Simulation summary

W3MoSe8 in Pmm2 (-1.5% uniaxial strain along [010]) was studied in PET-OMat-S+D3(BJ) (machine-learned potential), where its average volume per atom equals 19.7 Å³/atom.
trigonal Re1 S1 Te3 V1 in #156 (at 3 GPa) was studied in r²SCAN+D3(BJ), where its average volume per atom equals 21.2 Å³/atom.
Within PBE+U, cubic Hg1 Mn5 O8 in #216 is found to have an average volume per atom of 12.3 Å³/atom.
orthorhombic Nb1 Se8 W3 in #44 (+2% biaxial strain in the (010) plane) was studied in PBE+D3(BJ), where its average volume per atom equals 20.8 Å³/atom.
3R-niobium disulphide was studied in r²SCAN+rVV10, where its average volume per atom equals 19.6 Å³/atom.
tetragonal CuGaO₂ (copper gallium oxide) in #99 was studied in vdW-DF-C09, where its average volume per atom equals 11.3 Å³/atom. Experimentally, CuGaO2 (R-3m) has a volume of 11.32 Å³/atom (diffraction).
Within revPBE, tetragonal Co1 Fe1 Mn2 in #123 (-2% uniaxial strain along [001]) is found to have an average volume per atom of 11.7 Å³/atom.
monoclinic Ge1 Pt4 Si3 in #11 was studied in DFT (PBE), where its average volume per atom equals 15.9 Å³/atom.